Crystal  Symmetry  Case  Theory  Volume [Å³/atom]  lab value
zinc-blende InSb  F-43m  -  DFT (PBE)  36.1  volume 33.98 Å³/atom (diffraction)
Pt2Si3  P63/mmc  -  DFT (PBEsol)  15.8  -
Ti2P4S  P-6m2, #187  -  DFT-LDA  20.6  -
KTaO3  Pm-3m, #221  (001) biaxial strain, ε = -1.6%  DFT (PBE)  12.5  unstrained KTaO3 (Pm-3m): volume 12.69 Å³/atom (298 K, diffraction)